{"compound": "Dy2PdGa3", "space_group": "Cm", "method": "DFT-r2SCAN", "volume [Å3/atom]": 20}
{"compound": "ZnBeO2", "space_group": "Pna21", "method": "HSEsol", "volume [Å3/atom]": 9}
{"compound": "rock-salt cadmium sulphide", "space_group": "Fm-3m", "method": "DFT-HSE06", "volume [Å3/atom]": 20, "experiment": "CdS (F-43m): volume 24.81 Å³/atom (diffraction)"}
{"compound": "half-Heusler IrZrSb", "method": "DFT-r2SCAN", "volume [Å3/atom]": 21}
{"compound": "Pt3Sr3Si", "space_group": "C2/m", "method": "DFT-r2SCAN", "volume [Å3/atom]": 25}
{"compound": "Fe21O23", "space_group": "P1", "method": "r2SCAN+U", "volume [Å3/atom]": 10}
{"compound": "PdTi2ZrO", "space_group": "Cmcm", "method": "DFT-r2SCAN", "volume [Å3/atom]": 15}
{"compound": "HgCa3", "space_group": "Pnma", "method": "DFT-r2SCAN", "volume [Å3/atom]": 35}